Calculated properties

PET-MAD-S 1.6 (machine-learned potential) gives cubic potassium chlorostannate (under biaxial strain of +2.25% in the (001) plane) a volume of 28.4 Å³/atom. As measured, unstrained K2SnCl6 (Fm-3m) has a volume of 27.64 Å³/atom (diffraction).
DFT (LDA) predicts that NiPd (space group Pm-3m, No. 221) has a density of states within about 0.2 eV of the Fermi level of 1.629 states/eV per atom, a mean Fermi velocity of 3.101 10⁵ m/s and a largest spin moment on one atom of 0.000 μB.
DFT-PBE predicts that a sheet of PbHfNP (+1.5% biaxial strain in its plane) (remark: doubtful) has a work function of 4.49 eV.
MACE-MPA-0+D3(BJ) (machine-learned potential) gives Sc2InAlO6 (space group R3) (remark: without LO-TO splitting) a highest zone-center phonon of 650 cm-1.
PBE+D3(BJ) gives NbWS3Se (space group C2/m) (+1.5% biaxial strain in the (100) plane) (remark: doubtful) a density of states within about 0.4 eV of the Fermi level of 0.456 states/eV per atom.
DFT-PBE predicts that Sn2SSe (space group Pmm2) has a volume of 26.8 Å³/atom.
PBE+U gives Li2MnFeF7 (space group Imm2, No. 44) a formation energy of -2.88 eV/atom.
PBE+D4 gives InTe (space group P-6m2) (+0.75% biaxial strain in the (0001) plane) (remark: without LO-TO splitting) a highest zone-center phonon of 200 cm-1.
DFT-PBE predicts that CoVC2 (space group Pnma, No. 62) has a magnetic moment of 0.00 μB/atom.
DFT-r2SCAN predicts that CdHgAsBr (space group R3m, No. 160) (-3.6% uniaxial deformation along [0001], cell otherwise fixed) has an energy relative to the unstrained cell of 6.920 meV/atom and a uniaxial stress, positive in tension of -1.973 GPa.
PET-OMAD-S (machine-learned potential) gives rock-salt lithium chloride (under biaxial strain of +0.8% in the (110) plane) a volume of 16.4 Å³/atom. As measured, unstrained LiCl (Fm-3m) has a volume of 17.00 Å³/atom (diffraction).
DFT (LDA) gives a two-dimensional crystal of SnSe (stannous selenide) (remark: without LO-TO splitting) a highest zone-center phonon of 198 cm-1.